First-principles data

compound, symmetry, functional, remark, result, lab value
Ag2LiAsTe4, #82, HSE06, -, computed band gap 0.6 eV, -
BaBi5, #12, PBEsol, -, atomic volume 33 A^3/atom, -
KGaSe2, #140, r2SCAN, without LO-TO splitting, top zone-centre optical mode 276 cm-1, -
HfIn2Zn, I-4m2, OFR2, -, heat of formation -0.1 eV/atom, -
cobalt metaphosphate, #162, PBEsol, not the ground state, B0 202 GPa, -
AlB2-type ScB2, P6/mmm, r2SCAN, -, atomic volume 10 A^3/atom, volume = 10.08 Å³/atom (diffraction)
SrPt3Tl2, P6/mmm, PBEsol, -, density of states within about 0.2 eV of the Fermi energy 0.290 states/eV per atom; Voigt–Reuss–Hill shear modulus 47.10 GPa; aggregate Young's modulus Y (VRH) 124.5 GPa; single-crystal elastic constant C11 172.6 GPa; single-crystal elastic constant C12 65.88 GPa; single-crystal elastic constant C13 87.96 GPa, -
Sc2NiSb, #38, PBEsol, -, B0 97 GPa, -